- orthorhombic ordered Ga0.5Al0.25In0.25Sb (Pmm2), +3% uniaxial strain along [010]: PBEsol+D3 calculated band gap 0.00 eV
- Ba8As4OH2 (I4/mmm): SevenNet-0 (machine-learned potential) atomic volume 32.0 Å3/atom
- monoclinic Sn3TiS6Se2 (Cm): GGA-PBEsol shortest center-to-vertex distance in the S coordination polyhedron 2.351 Å, longest S bond length in the first coordination shell 2.631 Å
- zinc-blende ZnSe (F-43m), -0.5% biaxial strain in the (001) plane: PET-OMat-S (machine-learned potential) atomic volume 23.5 Å3/atom; vs expt.: unstrained ZnSe (F-43m): volume = 22.76 Å³/atom (diffraction)
- Ti3SeS5, two-dimensional structure, on the lattice of Hf3SeS5: MS2 (remark: doubtful) EA 5.56 eV
- Y6ScGaN8 (P2/m), -1.2% biaxial strain in the (001) plane: PET-OMAD-S (machine-learned potential) atomic volume 13.1 Å3/atom
- YScO3 (R32): HSE calculated smallest direct gap 6.298 eV
- hexagonal MoPF (P-6m2): vdW-DF atomic volume 16.3 Å3/atom
- HfTiZr2O8 (I-42m), +1.5% biaxial strain in the (001) plane: r²SCAN a-axis lattice constant 5.109 Å, c lattice constant 10.34 Å, calculated density 6.605 g cm⁻³, mean NN distance 1.993 Å, shortest center-to-vertex distance in the Zr coordination polyhedron 2.072 Å, longest Zr bond length in the first coordination shell 2.072 Å
- VGe2Sb (R3m), +1.6% biaxial strain in the (0001) plane: GGA-PBEsol ε_⊥ (normal to the (0001) plane) -1.141 %
- monoclinic ordered AlTa0.5Nb0.5S4 (C2), +3% biaxial strain in the (001) plane, other dimensions held: RPBE (remark: doubtful) orientationally averaged effective hole mass (harmonic average) 1.311 m₀
- cubic In3HfN4 (Pm-3m): rSCAN electronic DOS in a window of about ±0.2 eV centered on the Fermi energy 0.269 states/eV per atom
- monoclinic ScLa3O6 (Cm): HSE calculated smallest direct gap 5.221 eV
- Ge3Si7 (Cm): SevenNet-0 (machine-learned potential) softest optical mode frequency at q = 0 (negative if unstable) 95.52 cm⁻¹
- WZ InP: GGA-PBEsol atomic volume 25.4 Å3/atom; vs expt.: InP (F-43m): volume = 25.27 Å³/atom (diffraction)
- orthorhombic ordered Ge0.25Si0.75O2 (Cmmm), -1.5% uniaxial strain along [010]: HSE06+D3(BJ) calculated smallest direct gap 5.745 eV
- MnGaTe2I (P2/m): r²SCAN ΔH_f -0.30 eV/atom
- trigonal Ba2NF (P-3m1): GGA-PBE low-frequency dielectric constant 24.4
- monoclinic SnCu2S3 (Cm), Cm order: PET-OMAD-S (machine-learned potential) Hill shear modulus 16.75 GPa, aggregate Young's modulus Y (VRH) 46.58 GPa, highest Gamma-point phonon wavenumber of the calculated cell 322.3 cm⁻¹, energy per atom referenced to the Cc atomic arrangement 57.40 meV per atom, Voigt-Reuss-Hill Poisson ratio ν_VRH 0.391, longitudinal sound velocity v_l (polycrystalline) 4.389 km/s; vs expt.: SnCu2S3 (phase not stated): longitudinal speed of sound = 4.95 km/s (298 K, ultrasonic)
- hexagonal AgLaO2 (P-6m2): GGA-PBE N(E_F) 0.046 states/eV per atom
- Ru2Ni (P4/nmm): SCAN calculated band gap 0.00 eV
- rhombohedral ordered CoGe0.25Si0.75 (R3), at 3 GPa: GFN1-xTB (tight binding) (remark: without LO-TO splitting) highest-frequency Γ mode without LO–TO splitting 426 cm⁻¹
- trigonal ordered NbSSe0.5Te0.5 (P3m1), P3m1 order with 27% unlike pairs: PBE+D3(BJ) calculated density 6.079 g cm⁻³, mean NN distance 2.549 Å, a-axis lattice constant 3.404 Å, c lattice constant 24.86 Å
- monoclinic ordered WS0.25Se1.75 (Pm), +1.2% shear strain between [010] and [001]: PBE+D3(BJ) mean NN distance 2.503 Å, shortest center-to-vertex distance in the Se coordination polyhedron 2.531 Å, longest Se bond length in the first coordination shell 2.543 Å
- trigonal ordered W0.5Mo0.5N (P-3m1), at 4 GPa: r²SCAN electronic DOS in a window of about ±0.2 eV centered on the Fermi energy 0.420 states/eV per atom, average Fermi velocity 7.704 10⁵ m/s
- trigonal Ta2HfO6 (P-3m1): r²SCAN electronic DOS in a window of about ±0.2 eV centered on the Fermi energy 0.266 states/eV per atom
- hexagonal SnTi2 (P63/mmc), at 10 GPa: GGA-PBEsol a-axis lattice constant 4.587 Å, c lattice constant 5.429 Å, calculated density 7.200 g cm⁻³, mean NN distance 2.670 Å, shortest center-to-vertex distance in the Ti coordination polyhedron 2.648 Å, longest Ti bond length in the first coordination shell 2.976 Å; vs expt.: SnTi2 (hP6, P63/mmc) at ambient pressure: a = 4.65 Å
- tetragonal LaB2 (I4/mmm): PET-OMat-S (machine-learned potential) (remark: doubtful: the cell is unstable against strain in DFT) elastic stiffness c11 107.9 GPa, elastic stiffness c12 56.63 GPa, elastic stiffness c13 15.40 GPa, elastic stiffness c33 153.8 GPa, elastic stiffness c44 -39.80 GPa
- GeSe, sheet: GGA-PBE (remark: without LO-TO splitting) highest-frequency Γ mode without LO–TO splitting 227 cm⁻¹
- tetragonal TiPbO2S (P4/mmm), at 7.5 GPa: GGA-PBEsol atomic volume 14.3 Å3/atom
- hexagonal V3Ga3N8 (P-6): SevenNet-0 (machine-learned potential) ΔH_f -0.46 eV/atom
- GaBAsSb (P3m1): MS2 electronic DOS in a window of about ±0.2 eV centered on the Fermi energy 0.406 states/eV per atom, average Fermi velocity 8.446 10⁵ m/s